{"formula": "Sn5O6", "sg": "P21/c", "case": "ε_[001] = -2%, uniaxial", "xc": "PBE+D3(BJ)", "longest Sn bond length in the first coordination shell [Å]": 2.156, "average strain perpendicular to the loading direction [%]": 0.874}
{"formula": "VGa3", "sg": "Pm-3n", "xc": "GGA-PBE", "remark": "not the ground state", "magnetic moment [μB/atom]": 0.3}
{"formula": "wurtzite InP", "xc": "GFN1-xTB (tight binding)", "elastic tensor component C44 [GPa]": 20.34, "Poisson's ratio (Voigt–Reuss–Hill average)": 0.332, "H_V (empirical estimate) [GPa]": 3.870, "longitudinal sound speed in the polycrystalline material [km s⁻¹]": 4.742, "aggregate shear-wave velocity V_S [km s⁻¹]": 2.378, "Debye temperature (elastic) [K]": 265.6, "observed": "InP (F-43m): nanoindentation hardness = 6.41 GPa, longitudinal speed of sound = 5.13 km/s; InP (sphalerite, F-43m): Debye temperature = 412 K (140 K, calorimetric, from heat capacity at the stated temperature); InP (zincblende, F-43m): Poisson's ratio = 0.369 (300 K, stress and strain within {111} plane; derived from measured elastic constants, ultrasonic wave velocity), transverse speed of sound = 3.1 km/s (300 K)"}
{"formula": "TiPt2NiSi4", "sg": "Pm", "xc": "MACE-MPA-0 (machine-learned potential)", "remark": "without LO-TO splitting", "highest optical phonon frequency at Γ [cm^-1]": 378}
{"formula": "NbP", "sg": "I41md", "case": "biaxially strained by -2.4% in the (100) plane", "xc": "DFT-LDA", "computed VBM–CBM gap [eV]": 0.0, "observed": "unstrained NbP (I41md): band gap = 0 eV (a metal, no gap)"}
{"formula": "Sn2S3Se", "case": "sheet", "xc": "GGA-PBEsol", "remark": "doubtful", "E_vac − E_VBM [eV]": 6.2}
{"formula": "LiFeS2", "sg": "C2/m", "xc": "GGA-PBE", "highest spin magnetic moment among all atomic sites [μ_B]": 0.890}
{"formula": "LiOH", "sg": "P4/nmm", "case": "ε_[110] = -0.8%, uniaxial", "xc": "r2SCAN+D3(BJ)", "computed VBM–CBM gap [eV]": 5.0}